formula  space group  system  method  remark  result  expt.
CdPbSSe  P-6m2  -  DFT-HSE06  -  calculated E_gap 1.05 eV  -
ordered Cd₀.₅Hg₀.₅S  P4̄m2, No. 115  -  CHGNet 0.3.0 (machine-learned potential)  -  frequency of the lowest Γ-point optical mode (negative values denote imaginary frequencies) 24.79 cm^-1  -
TiZr₅C₃  R3, No. 146  -  SG4  -  formation enthalpy -0.63 eV atom⁻¹  -
CsCl-type cobalt aluminide  -  +3.6% [110]/[001] shear strain  TM  -  DOS near E_F (about ±0.2 eV) 0.423 states/eV per atom; Fermi-surface average of v_F 3.057 10⁵ m/s; E(ε) − E(0) 7.335 meV per atom; τ 5.934 GPa  -
Cd₂SnSiAsSb₃  P1, No. 1  -  DFT (LDA)  -  frequency of the highest optical mode at Γ in the computed cell 349.4 cm^-1; enthalpy of mixing ΔH_mix from the C2 end members Cd₂Sn₂AsSb₃ and Cd₂Si₂AsSb₃ 2.587 meV per atom  -
MoW₂N₆  C222, No. 21  pressure: 1.5 GPa  DFT-r2SCAN  -  a-axis lattice constant 5.778 Å; cell length b 9.982 Å; lattice parameter c 6.363 Å; calculated density 4.956 g/cm³; average nearest-neighbor distance ⟨d_NN⟩ 1.833 Å; min. Mo–1NN distance 1.830 Å  -
CuAl2-type Ta2Ni  I4/mcm  -3% biaxial strain in the (001) plane  DFT-r2SCAN  -  volume 14.9 A^3/atom  unstrained Ta2Ni (I4/mcm): volume 15.69 Å³/atom (diffraction)
Hf₂Sn  I4/mcm, No. 140  -  r2SCAN+SOC  -  formation enthalpy -0.34 eV atom⁻¹  -
MgZrIrIn  F4̄3m, No. 216  +3% biaxial strain parallel to (001), zero out-of-plane strain  DFT-r2SCAN  -  frequency of the lowest Γ-point optical mode (negative values denote imaginary frequencies) 105.6 cm^-1  -
La₃Bi₆SbAs₂  C2/m, No. 12  -  DFT-PBEsol  -  volume 27.9 A^3/atom  -
Ag₃Sn  I4/mmm, No. 139  -  DFT-PBEsol  -  basal-plane ρλ 10.46 10⁻¹⁶ Ω m²; product of resistivity and electron mean free path along the c direction 12.37 10⁻¹⁶ Ω m²  -
B₂Al₂PAs₃  Cm, No. 8  -  DFT (LDA)  doubtful: it includes the strain energy of another functional's geometry  formation enthalpy -0.07 eV atom⁻¹  -
LaFeSi₃  Fmm2, No. 42  -  BEEF-vdW  -  calculated E_gap 0.00 eV  -
CsInO2  R-3m  -  DFT-r2SCAN  -  volume 17.1 A^3/atom  -
ordered Mg₀.₂₅Zn₀.₇₅Te  P4̄m2, No. 115  -  PET-OMAD-S (machine-learned potential)  -  volume 29.3 A^3/atom  -
HfZr2C2  C2/m  -  r2SCAN+SOC  -  volume 15.4 A^3/atom  -
magnesium zirconate (MgZrO₃)  R3̄c, No. 167  -  DFT-HSE06  -  calculated density 4.536 g/cm³; average nearest-neighbor distance ⟨d_NN⟩ 1.978 Å; a-axis lattice constant 5.389 Å; ⟨d⟩ from the Mg site to its 12 NNs 2.790 Å  -
SnGeSiO₆  P312, No. 149  -4.5% isotropic strain within the (0001) plane  optB88-vdW  -  E(ε) − E(0) 66.13 meV per atom; mean in-plane stress (negative in compression) -24.68 GPa  -
LiSeSbS  Pm, No. 6  -  DFT-PBEsol  -  formation enthalpy -0.66 eV atom⁻¹  -
Y₄C₂SSe  P6̄m2, No. 187  -  DFT-HSE06  -  formation enthalpy -1.42 eV atom⁻¹  -
Hg3Ga3TeSe2I3  P31m  -  PBEsol+D4  doubtful  average high-frequency dielectric constant 9.027; orientationally averaged refractive index in the long-wavelength limit 3.005  -
LiZrCu₄  F4̄3m, No. 216  +4.5% [110]/[001] shear strain  optB88-vdW  -  calculated E_gap 0.00 eV  -
CuInSTe  I212121  -  DFT-PBEsol  -  volume 24.9 A^3/atom  -
GdSnN  P4/nmm, No. 129  -  DFT-PBEsol  -  frequency of the lowest Γ-point optical mode (negative values denote imaginary frequencies) 36.77 cm^-1  -
VZn₃  Fm3̄m, No. 225  -  PBEsol+DMFT  -  maximum PM-phase persistent d-shell moment 2.875 μ_B; largest unscreened (instantaneous) d-shell local moment 3.284 μ_B  -
Sr₃Ag₂Mg₂P₄  P3̄m1, No. 164  +2% isotropic strain within the (101̄0) plane  PET-OMAD-S (machine-learned potential)  -  volume 23.3 A^3/atom  -
copper indium diselenide (CuInSe₂)  P4̄m2, No. 115  -  DFT-HSE06  doubtful: it includes the strain energy of another functional's geometry  structural energy difference relative to the I4̄2d form 0.96 meV per atom  -
Cu2ZnSnS4  I-4  -  vdW-DF2  -  volume 22.3 A^3/atom  volume 20.02 Å³/atom (293 K, diffraction)
SrCa₂NSb  P4/mmm, No. 123  -  DFT-HSE06  -  calculated E_gap 0.95 eV  -
BaSrS₂O₈  R3̄, No. 148  pressure: 15 GPa  vdW-DF-cx  -  calculated E_gap 6.44 eV  -
Hf₂GaN  P6₃/mmc, No. 194  +0.5% strain applied along the [11̄00] axis  DFT-HSE06  -  DOS near E_F (about ±0.2 eV) 0.264 states/eV per atom; E(ε) − E(0) 0.312 meV per atom; uniaxial stress (tension positive) 1.317 GPa  -
Mg₂IrSi₂  P4/mbm, No. 127  -  DFT (LDA)  -  DOS near E_F (about ±0.2 eV) 0.160 states/eV per atom  -